RbAu3Se2 (space group P-3m1), +3.6% biaxial strain in the (0001) plane, other dimensions held | GW (G0W0 from PBE) | computed lowest direct band-gap energy E_dir: 2.538 eV
lithium iron arsenide (LiFeAs) (space group P4/nmm, #129), uniaxial strain ∥ [001]: +0.5% | PET-OMat-S (machine-learned potential) | mean atomic volume: 14.5 A^3/atom [experiment: unstrained LiFeAs (P4/nmm): volume 14.94 Å³/atom (100 K, diffraction)]
GaIn5SbAs5 (space group Cm, #8) | MACE-MPA-0 (machine-learned potential) (remark: without LO-TO splitting) | highest-frequency Γ mode without LO–TO splitting: 217 cm-1
hexagonal cadmium(II) telluride (space group P63mc, #186) | rVV10 | mean atomic volume: 36.6 A^3/atom [experiment: CdTe (F-43m): volume 34.01 Å³/atom (diffraction)]
VSeTe, sheet, -0.5% biaxial strain in its plane | PBEsol | electron affinity χ: 5.17 eV
AlB2-type niobium diboride (space group P6/mmm, #191), uniaxial strain ∥ [0001]: -1% | SevenNet-l3i5 (machine-learned potential) | frequency of the lowest Γ-point optical mode (negative values denote imaginary frequencies): 354.8 cm-1
PbSrSn2O6 (space group P4/mmm) | LDA | VRH shear modulus G: 96.35 GPa | Hill Young's modulus E_H: 244.3 GPa | c11: 329.2 GPa | c12: 98.34 GPa | c13: 98.05 GPa
ordered InP0.25As0.75 (space group I212121, #24) | LDA | formation energy: -0.22 eV/atom
titanium orthosilicate (TiSiO4) (space group P-421m, #113) | WC | orientationally averaged effective hole mass (harmonic average): 1.921 mₑ
TaSiC2 (space group R3m) | optB88-vdW (remark: doubtful: it includes the strain energy of another functional's geometry) | formation energy: -0.02 eV/atom
Sn8SSe7 (space group Cm) | TASK | computed lowest direct band-gap energy E_dir: 1.626 eV
cupric selenide (CuSe), sheet | PBEsol | average nearest-neighbor distance: 2.412 Å | separation of the outermost nuclei along the surface normal: 3.186 Å | a-axis lattice constant: 3.622 Å | mean distance between the copper site and the 8 closest atoms: 2.487 Å
Mn2Y2N3Cl3 (space group P-6m2, #187) | r2SCAN | D(E) averaged from about 0.2 eV below to about 0.2 eV above E_F: 0.135 states/eV per atom | maximum spin magnetic moment on a single atom: 3.970 μB
ordered Si0.5Ge0.25Sn0.25 (space group P-4m2, #115), -1% (001) biaxial strain | GFN1-xTB (tight binding) | mean atomic volume: 24.7 A^3/atom
ordered MoSe1.5Te0.5 (space group P3m1, #156), -3% (0001) biaxial strain, out-of-plane dimension fixed | PET-OMAD-S+D3(BJ) (machine-learned potential) | strain energy: 26.37 meV per atom | avg. in-plane stress (+ = tension): -7.766 GPa
Cr2Fe2C (space group P4/mmm) | PBE (remark: doubtful) | mean atomic volume: 10.4 A^3/atom